Simulation summary

Na6O2BrI [P4/mmm]; PBE; calculated smallest direct gap 1.929 eV
Sn7Ge2Si7 [P3m1]; LDA; density of states within about 0.4 eV of the Fermi level 0.173 states/eV per atom
SbScSeTe₂ [Cm]; PET-MAD-S 1.6+D3(BJ) (machine-learned potential); lowest optical phonon at the zone centre (negative if imaginary) 43.10 cm⁻¹
ordered Ta₀.₅Nb₀.₅N [Cm], -1% equibiaxial strain in (010); r2SCAN; longest distance from Nb to its first shell of neighbours 2.180 Å; strain normal to the (010) plane 1.149 %
O₆PbSr₂Ti [P4/mmm]; MACE-MPA-0 (machine-learned potential); bulk modulus 136 GPa
TiO2 [P42/mnm], on the lattice of SnO2; PET-OMAD-S+D3(BJ) (machine-learned potential); shear modulus (Hill average) 78.81 GPa; Young's modulus (Hill average) 186.9 GPa; elastic constant C11 145.7 GPa; elastic constant C12 39.86 GPa; elastic constant C13 83.81 GPa; elastic constant C33 245.6 GPa; vs lab value: unstrained TiO2 (P42/mnm): C33 480 GPa; unstrained TiO2 (rutile, P42/mnm): shear modulus 108.1 GPa (isotropic polycrystalline average), Young's modulus 283 GPa (ceramic), C11 271.43 GPa (single crystal, 298 K), C12 176 GPa (single crystal, 293 K), C13 149 GPa (single crystal, 293 K)
Au₂InNi₂ [P3m1]; PBEsol; formation energy 0.18 eV per atom
L10 PtZn [P4/mmm], -2.4% biaxial strain in the (001) plane; PW91; calculated band gap 0.00 eV
Zr2Ni [I4/mcm]; PBEsol; density of states within about 0.2 eV of the Fermi level 1.026 states/eV per atom; melting point 1315 K; vs lab value: melting point 1200 °C, or 1473 K
alpha-Sn [Fd-3m]; PBE; volume 36.8 Å³ per atom; vs lab value: volume 34.19 Å³/atom (diffraction)
layered CoLiO₂; r2SCAN; volume 7.9 Å³ per atom; vs lab value: volume 8.06 Å³/atom (diffraction)
Ta3NbC4 [C2/m], -0.5% uniaxial strain along [001]; r2SCAN; volume 11.1 Å³ per atom
Al₂Cu₉Ru [P-3m1]; SevenNet-0 (machine-learned potential); elastic constant C11 189.4 GPa; elastic constant C12 111.3 GPa; elastic constant C13 83.50 GPa; elastic constant C33 194.8 GPa; elastic constant C44 13.74 GPa
MnFeNi2 [Pmmm]; MACE-MPA-0 (machine-learned potential); volume 11.6 Å³ per atom
Ge₃Si₈Sn [P3m1], +2% uniaxial strain parallel to [0001]; PBE; energy relative to the unstrained cell 4.150 meV/atom; uniaxial stress, positive in tension 2.963 GPa
Ru₂TiW [P4/mmm], -4.5% equibiaxial strain in (001); rSCAN; density of states within about 0.2 eV of the Fermi level 0.627 states/eV per atom; mean Fermi velocity 5.555 10⁵ m/s
Co4TiAl3 [Im-3m]; LDA (remark: doubtful); formation energy -0.66 eV per atom
Ge [Fm-3m], external pressure of 1.5 GPa; GFN1-xTB (tight binding); density of states within about 0.4 eV of the Fermi level 0.441 states/eV per atom; enthalpy relative to the diamond structure 809.2 meV/atom
LiMnTiF6 [P321]; PBE+U; magnetic moment 0.44 μB per atom
BrCsGeI₂ [Pmmm], +1% equibiaxial strain in (001); PET-OMAD-S (machine-learned potential); energy relative to the unstrained cell 0.995 meV/atom; mean in-plane stress, positive in tension 0.413 GPa
A15 Mo₃Si [Pm-3n], shear strain of +1.5% between the [110] and [001] directions; PET-OMAD-S (machine-learned potential); energy relative to the unstrained cell 1.161 meV/atom; shear stress 1.723 GPa
ordered Mg₀.₅Cd₀.₅SnO₃ [R3], +2% uniaxial strain parallel to [1-100]; PBEsol+D3(BJ); calculated band gap 1.56 eV
CaMn₂Sb₂ [P-3m1], external pressure of 4 GPa; HSEsol; magnetic moment 0.00 μB per atom
ordered In₀.₅Ga₀.₅P [R-3m]; vdW-DF-cx; density of states within about 0.2 eV of the Fermi level 0.559 states/eV per atom
HgPb₄S₄Se [Cm]; PBE (remark: doubtful); hole mass (harmonic mean over directions) 0.306 m_e
willemite-II N₄Si₃, +1% equibiaxial strain in (001); PET-OMat-S+D3(BJ) (machine-learned potential); energy relative to the unstrained cell 2.461 meV/atom; mean in-plane stress, positive in tension 4.000 GPa
ordered InP₀.₅As₀.₅ [P-4m2]; PBE; lowest optical phonon at the zone centre (negative if imaginary) 69.05 cm⁻¹
Au₃CuSn₂ [Immm]; PBEsol (remark: doubtful: it relaxed to a cell whose proportions differ from the given one's by over 8%); density of states within about 0.2 eV of the Fermi level 0.342 states/eV per atom
CaHMgN [I4₁md]; PBE+D3(BJ); formation energy -0.72 eV per atom
cubic BaO₃Ti, +2.4% equibiaxial strain in (001); SCAN; energy relative to the unstrained cell 14.94 meV/atom; mean in-plane stress, positive in tension 7.714 GPa
ordered GaTe₀.₂₅Se₀.₅S₀.₂₅ [P3m1]; LDA; electron effective mass 0.09 electron masses
NaLaSn2O6 [I-42m], +2% biaxial strain in the (110) plane; HSE06@PBE; calculated band gap 3.28 eV